First-principles data

rhombohedral IrCa4O6 (space group R-3c, #167); r²SCAN+rVV10; largest single-site spin moment (m_max): 0.504 Bohr magnetons [measured: ordered moment = 0.42 μB (for Ir, taking the moments' arrangement from a calculation, at 4 K, by neutron diffraction, on a powder)]
tetragonal V2DyGdO8 (space group I-4m2, #119); DFT-r2SCAN; largest single-site spin moment (m_max): 6.872 Bohr magnetons
TaMn2S6, sheet; HSEsol; largest single-site spin moment (m_max): 3.079 Bohr magnetons
tetragonal VLi2GeO5 (space group P4/nmm, #129); r²SCAN+SOC; largest single-site spin moment (m_max): 1.003 Bohr magnetons; largest single-atom μ_orb (magnitude): 0.011 Bohr magnetons
tetragonal CrMo3Nb4 (space group P4/mmm, #123), (110) facet, slab thickness = 6.7 Å; DFT-PBEsol; largest single-site spin moment (m_max): 1.431 Bohr magnetons
BaAuNiF6 (space group C2); DFT-r2SCAN; largest single-site spin moment (m_max): 1.738 Bohr magnetons
CsNiC3N3S3 (space group P21/c); r²SCAN+rVV10; largest single-site spin moment (m_max): 1.595 Bohr magnetons
hexagonal VNbTa2N4 (space group P-6m2, #187), (11-20) facet, slab thickness = 5.8 Å; DFT (LDA); largest single-site spin moment (m_max): 0.957 Bohr magnetons
Hf2FeN2 (space group I4/mmm); DFT-HSE06; largest single-site spin moment (m_max): 2.028 Bohr magnetons
trigonal V2UO6 (space group P-31m, #162), (11-20) facet, slab thickness = 4.9 Å; DFT-r2SCAN; largest single-site spin moment (m_max): 1.539 Bohr magnetons
rhombohedral RuRbCl6 (space group R-3m, #166); DFT-PBEsol; largest single-site spin moment (m_max): 1.640 Bohr magnetons
monoclinic SnCsF2Br (space group Cm, #8), neutral point defect V_F, supercell size: 35 atoms; DFT-PBEsol (remark: doubtful); largest single-site spin moment (m_max): 0.103 Bohr magnetons
tetragonal NpOS (space group P4/nmm, #129); TM; largest single-site spin moment (m_max): 3.116 Bohr magnetons
orthorhombic WMnAl2O8 (space group Cmmm, #65), (010) facet, slab thickness = 9.7 Å; DFT-HSE06; largest single-site spin moment (m_max): 2.776 Bohr magnetons
triclinic Na2HSI (space group P-1, #2), point defect Bi_S, substitution level 1/6; r²SCAN+D4 (remark: doubtful: the result may have an error that comes from the set-up or the analysis); largest single-site spin moment (m_max): 0.055 Bohr magnetons
orthorhombic BiMoO4 (space group Pnc2, #30), (010) facet, slab thickness = 5.4 Å; DFT-r2SCAN (remark: doubtful: differences from other cells or methods may come from unequal k-meshes, smearings or other settings); largest single-site spin moment (m_max): 0.425 Bohr magnetons
tetragonal MoHfO4 (space group I41/amd, #141); DFT (LDA); largest single-site spin moment (m_max): 1.671 Bohr magnetons
LiMnPO5 (space group P-1); DFT-r2SCAN; largest single-site spin moment (m_max): 2.436 Bohr magnetons
cubic InOsBa2O6 (space group Fm-3m, #225); rev-vdW-DF2 (remark: not the ground state); largest single-site spin moment (m_max): 1.959 Bohr magnetons
orthorhombic NiRh2Cs2S4 (space group Fmmm, #69), (110) facet, slab thickness = 10.1 Å; DFT-PBEsol; largest single-site spin moment (m_max): 0.000 Bohr magnetons
orthorhombic NiCdF4 (space group Cmmm, #65), (010) facet, slab thickness = 10.4 Å; DFT-HSE06; largest single-site spin moment (m_max): 1.801 Bohr magnetons
orthorhombic VRb2As2 (space group Ibam, #72); r²SCAN+rVV10; largest single-site spin moment (m_max): 1.433 Bohr magnetons
tetragonal MnMg4STe4 (space group I-4, #82), (100) facet, slab thickness = 19.7 Å; DFT-HSE06; largest single-site spin moment (m_max): 4.543 Bohr magnetons
tetragonal Bi2Fe (space group I4/mcm, #140), (101) facet, slab thickness = 6.5 Å; HSE12 (remark: doubtful: the result may have an error that comes from the set-up or the analysis); largest single-site spin moment (m_max): 3.312 Bohr magnetons